Computed values

1. Zr$_4$S$_4$Se$_3$Te (P3m1): HSE06+D3(BJ) theoretical energy gap 0.00 eV
2. C5H6N4O (P21): RS-DDH theoretical energy gap 4.66 eV
3. Zr4PdPtNi2Si4 (Pm): HSE06 theoretical energy gap 0.96 eV
4. ZrMo$_3$Se$_2$Te$_6$ (P3m1), using the TiMo$_3$Se$_2$Te$_6$ cell parameters: vdW-DF2 theoretical energy gap 0.00 eV
5. HgCoC$_4$N$_4$Se$_4$ (I-4): PBEsol (remark: doubtful: it relaxed to a cell whose proportions differ from the given one's by over 8%) theoretical energy gap 0.86 eV
6. RbYS2 (R-3m), +1.2% shear strain between [11-20] and [0001]: HSE06@PBE theoretical energy gap 3.38 eV [expt.: RbYS2 (R-3m): band gap 4.04 eV (doped, band edge in photoluminescence excitation)]
7. V2Ir3Zn (P4/mmm), at 1.5 GPa: LDA theoretical energy gap 0.00 eV
8. IrIn$_2$ (Fddd), -1.5% biaxial strain parallel to (001): HSE06 theoretical energy gap 0.00 eV